- C16H24B2P2 in P-1, at 1 GPa: mBEEF harmonic average of the effective mass of holes over crystal directions 1.989 mₑ
- ordered In0.5Ga0.5P in #156: r2SCAN harmonic average of the effective mass of holes over crystal directions 0.243 mₑ
- C6H14N2Te10 in #2: rVV10 harmonic average of the effective mass of holes over crystal directions 0.791 mₑ
- MgCu2SiS4 in #31, -0.75% biaxial strain in the (100) plane: r2SCAN harmonic average of the effective mass of holes over crystal directions 0.901 mₑ, energy relative to the unstrained structure 0.949 meV/atom, avg. in-plane stress (+ = tension) -0.834 GPa
- SnGa4S7 in #7, -1% biaxial strain in the (001) plane: PBEsol harmonic average of the effective mass of holes over crystal directions 1.135 mₑ, energy relative to the unstrained structure 1.395 meV/atom, avg. in-plane stress (+ = tension) -0.862 GPa
- CsPbI3 in Cmcm, on the lattice of TlPbI3: r2SCAN (remark: doubtful) harmonic average of the effective mass of holes over crystal directions 0.486 mₑ
- silver indium selenide in #84, -0.5% uniaxial strain along [100]: r2SCAN (remark: doubtful) harmonic average of the effective mass of holes over crystal directions 0.829 mₑ
- nitrogen in #15, at 4 GPa: BEEF-vdW (remark: doubtful) harmonic average of the effective mass of holes over crystal directions 3.805 mₑ
- Cs2La2SSe3 in #156: optPBE-vdW harmonic average of the effective mass of holes over crystal directions 0.931 mₑ, Voigt–Reuss–Hill shear modulus 18.18 GPa, E_VRH 46.18 GPa, elastic constant C11 58.44 GPa, elastic constant C12 22.87 GPa
- Mg3FeO4 in Cmmm: r2SCAN (remark: not the ground state) harmonic average of the effective mass of holes over crystal directions 5.048 mₑ, largest on-site spin moment 3.510 Bohr magnetons
- C6H8As2 in P21/c: rVV10 harmonic average of the effective mass of holes over crystal directions 0.445 mₑ
- Li2Tl2SiS6 in #9: r2SCAN harmonic average of the effective mass of holes over crystal directions 1.127 mₑ
- tungsten bronze K2LaNb5O15, -3.6% biaxial strain in the (001) plane: BEEF-vdW harmonic average of the effective mass of holes over crystal directions 3.216 mₑ, energy relative to the unstrained structure 40.33 meV/atom, avg. in-plane stress (+ = tension) -13.22 GPa
- CsRbCdFeH6 in #156: rSCAN (remark: doubtful) harmonic average of the effective mass of holes over crystal directions 7.371 mₑ
- NaCa2GaO4 in #121: PBEsol harmonic average of the effective mass of holes over crystal directions 3.427 mₑ, elastic constant C11 159.1 GPa, elastic constant C12 52.78 GPa, elastic constant C13 53.15 GPa, elastic constant C33 42.62 GPa
- orthorhombic tridymite (silica) in #20: r2SCAN (remark: doubtful) harmonic average of the effective mass of holes over crystal directions 2.369 mₑ
- Y2InAlN4 in #12: mTASK harmonic average of the effective mass of holes over crystal directions 0.699 mₑ
- CsRbPdH4 in #119: PBEsol (remark: doubtful) harmonic average of the effective mass of holes over crystal directions 6.389 mₑ
- C14H4Te12 in #4: r2SCAN+D3(BJ) harmonic average of the effective mass of holes over crystal directions 0.831 mₑ
- Rb2LiAuH6 in #139, +0.5% uniaxial strain along [100]: PBEsol (remark: doubtful) harmonic average of the effective mass of holes over crystal directions 0.765 mₑ
- NaCuBi2O2Se2 in P-4m2: TASK (remark: doubtful) harmonic average of the effective mass of holes over crystal directions 1.026 mₑ
- Au2CdGeS4 in Pmn21, -1.6% biaxial strain in the (100) plane: PBEsol (remark: doubtful) harmonic average of the effective mass of holes over crystal directions 0.704 mₑ
- CsLaZnF6 in #149: PBEsol+U (remark: doubtful) harmonic average of the effective mass of holes over crystal directions 3.286 mₑ
- cadmium diarsenide in #98, -0.8% biaxial strain in the (100) plane: GLLB-SC (remark: doubtful) harmonic average of the effective mass of holes over crystal directions 0.213 mₑ [experiment: unstrained CdAs2 (I4122): hole mass = 0.346 m_e (in the basal plane, cyclotron resonance)]